Calculated properties

- cobalt titanate (CoTiO₃) in R3c, #161: DFT (r2SCAN) maximum local magnetic moment 2.49 μ_B, μ0M 0.00 T, energetic preference for ferromagnetism over the lowest-lying alternative ordering -15 meV per magnetic atom [measured: CoTiO3 (R-3): ordered moment 3.08 μB (for Co, at 1.5 K, by neutron diffraction, on a powder)]
- AgNSc₃ in Pm-3m, #221: DFT (r2SCAN) maximum local magnetic moment 0.14 μ_B, μ0M 0.16 T, absolute spin polarisation at the Fermi level 62 %, energetic preference for ferromagnetism over the lowest-lying alternative ordering 19 meV per magnetic atom
- C15 CaIr₂ in Fd-3m, #227: DFT (r2SCAN) maximum local magnetic moment 0.24 μ_B, μ0M 0.10 T, absolute spin polarisation at the Fermi level 2 %, energetic preference for ferromagnetism over the lowest-lying alternative ordering 5 meV per magnetic atom
- Cd15CrSi16N32 in P1: DFT (r2SCAN) (remark: the magnetic order is undecided) maximum local magnetic moment 3.11 μ_B, μ0M 0.06 T, energetic preference for ferromagnetism over the lowest-lying alternative ordering 0.0 meV per magnetic atom
- Co₆FeIn₃ in P2₁/m, #11: DFT (r2SCAN) maximum local magnetic moment 3.07 μ_B, μ0M 1.02 T, absolute spin polarisation at the Fermi level 25 %, energetic preference for ferromagnetism over the lowest-lying alternative ordering 14 meV per magnetic atom
- Co₂Ni₁₃ in P-1, #2: DFT-PBEsol maximum local magnetic moment 1.75 μ_B, μ0M 0.86 T, absolute spin polarisation at the Fermi level 75 %, energetic preference for ferromagnetism over the lowest-lying alternative ordering 88 meV per magnetic atom
- BCu₃O₅ in P2₁/c, #14: DFT (r2SCAN) maximum local magnetic moment 0.59 μ_B, μ0M 0.00 T, energetic preference for ferromagnetism over the lowest-lying alternative ordering -14 meV per magnetic atom
- Au₃In₂₀MoSe₃₂ in Cm, #8: r2SCAN+rVV10 maximum local magnetic moment 2.65 μ_B, μ0M 0.00 T, energetic preference for ferromagnetism over the lowest-lying alternative ordering -4 meV per magnetic atom